TlAu3O6 (C2/m), 2D sheet, 1 monolayer; HSE06+D3; calculated bandgap: 3.2 eV
Sr2IrN2 (I4/mmm), (001) slab, d_slab = 6.2 Å; r²SCAN; calculated bandgap: 0.0 eV
TiCo6Sn6 (P6/mmm); GGA-PBEsol; calculated bandgap: 0.0 eV
CaCu2Al (R3m), (11-20) slab, d_slab = 4.2 Å; GGA-PBEsol; calculated bandgap: 0.0 eV
CdHg4SSe4 (I-4m2); r²SCAN; calculated bandgap: 0.0 eV
BiSeI (P21/m), sheet, 1 layer; HSE06+D3; calculated bandgap: 2.2 eV; vs measured: bulk BiSeI (SbSI type, Pnma): band gap 1.32 eV
EuAgSeF, thin (101)-oriented layer, ~11 Å thick; GGA-PBEsol; calculated bandgap: 0.0 eV
Nb5Mn (P4/mmm), (101) slab, d_slab = 9.1 Å; HSE; calculated bandgap: 0.0 eV
HfAuN (Pmmn), (010) surface, 10.1 Å film; r2SCAN+SOC; calculated bandgap: 0.0 eV
Y4CBi2 (Fmmm); r2SCAN+SOC; calculated bandgap: 0.0 eV
Y2Ni6B (Fm-3m), (111) slab, d_slab = 8.9 Å; HSE; calculated bandgap: 0.0 eV
ZrNbNO3 (P21); OFR2; calculated bandgap: 2.6 eV
Au (C2/m), (100) surface, 8.9 Å film; DFT-LDA; calculated bandgap: 0.0 eV; vs measured: bulk Au (Fm-3m): band gap 0 eV (a metal, no gap)
LaScGa2 (Fm-3m), (110) slab, d_slab = 10.0 Å; GGA-PBEsol; calculated bandgap: 0.0 eV
BaAu2GaAl (I-4m2), (100) slab, d_slab = 6.7 Å; r2SCAN+D3(BJ)-ATM+SOC; calculated bandgap: 0.0 eV
Mn4GaAl (Cmmm), (100) slab, d_slab = 5.8 Å; HISS; calculated bandgap: 0.0 eV